Simulation summary

r²SCAN+DMFT at 600 K with a fixed double counting gives monoclinic MnNiSi₂ (manganese nickel silicide) (space group P2₁, #4) a change in resistivity ρ on lowering the assumed scattering rate from Γ to Γ/10 of 39 % and a κ_e(600 K) from paramagnetic DMFT of 4.6 W/(m·K).

Boltzmann equation in the hybrid HSE06, with Li's mass set to 24.3 predicts that ilmenite-type lithium metaarsenate (temperature: 300, mass of: Li, mass: 24.3) has a HSE06 Boltzmann-transport mean phonon thermal conductivity at 300 K with mass substitution on one element of 13.30 W/(m·K), a maximum directional κ_lat at T = 300 K from the phonon BTE with HSE06 force constants and an artificial mass for one element of 18.14 W/(m·K), a HSE06 Boltzmann-transport lattice thermal conductivity κ_l along the poorest-conducting direction at 300 K after mass substitution on one element of 3.62 W/(m·K), a κ_ph along the most conductive direction divided by κ_ph along the least conductive at 300 K (Peierls–Boltzmann equation, HSE06, one element's mass artificially changed) of 5.01, an average κ_L without isotope scattering at 300 K (HSE06 BTE, one element's mass modified) of 13.42 W/(m·K) and an average phonon linewidth-to-frequency ratio at 300 K from the HSE06 Boltzmann transport equation with the mass of one element altered of 2.40 %.

r2SCAN predicts that orthorhombic Sr₂Pd₂Ge (strontium palladium germanide) (space group Fdd2, #43) has a shear modulus of 24 GPa and a Young's modulus of elasticity of 63 GPa.

r²SCAN+rVV10 gives monoclinic CuC₃N₃H₅SBr (space group P2₁/c, #14) a bulk modulus K of 16 GPa.

r2SCAN predicts that the (10-14) surface of CdWN2 (space group P63/mmc) has a workfunction of 4.56 eV.

r2SCAN predicts that rhombohedral Li₃ScO₃ (lithium scandium oxide) (space group R-3, #148) has a density ρ of 2.83 g/cm3, a decomposition energy ΔE_d (compound minus competing phases) of 46 meV/atom and an E_coh per atom of 5.13 eV/atom.

PBEsol with the coupling to phonons predicts that Nd2Zn2Ga3 (space group Cmcm) has an electronic specific heat coefficient γ of 9.05 mJ/(mol K²).

r2SCAN gives tetragonal NbBO₄ (space group I4₁/amd, #141) a maximum zone-center phonon frequency without the nonanalytic correction of 986 cm⁻¹, a position of the strongest Raman peak between 700 and 1400 cm⁻¹ of 969 cm⁻¹, a Raman efficiency of the most intense line between 700 and 1400 cm⁻¹ of 479.9 10⁻⁹ per cm and steradian, a peak area of the strongest Raman mode in the 700–1400 cm⁻¹ region normalized to the area of the entire spectrum of 32 % and a combined scattering efficiency of all Raman peaks from 700 to 1400 cm⁻¹ (longitudinal optical phonons omitted) of 840.8 10⁻⁹ per cm and steradian.

r2SCAN predicts that TlVS2 (space group Amm2) has a magnetic moment per atom of 0.00 Bohr magnetons per atom.

In experiments on Cu3SbSe4 (I-42m), the thermal conductivity is 2.91 W/(m K) (polycrystal, 300 K). Boltzmann equation in r²SCAN+rVV10 predicts that Cu3SbSe4 (space group I-42m) (temperature: 300) (remark: without scattering by electrons) has a mean phonon thermal conductivity κ_ph at 300 K calculated using r2SCAN with van der Waals corrections of 4.72 W/(m·K), a smallest principal value of the lattice thermal conductivity tensor at 300 K from the Boltzmann transport equation with r²SCAN of 4.12 W/(m·K) and a highest-to-lowest directional ratio of lattice thermal conductivity κ_l at 300 K obtained by solving the BTE with r2SCAN force constants of 1.22.

r2SCAN predicts that Na2WO4 (space group Fd-3m) has a highest principal lattice thermal conductivity (LTC) at 300 K from an r2SCAN phonon BTE calculation of 2.43 W/(m·K).

r2SCAN gives tetragonal BaLa₂PtO₅ (barium lanthanum platinum oxide) (space group P4/mbm, #127) a shear modulus of 50 GPa and a Young's modulus of elasticity of 133 GPa.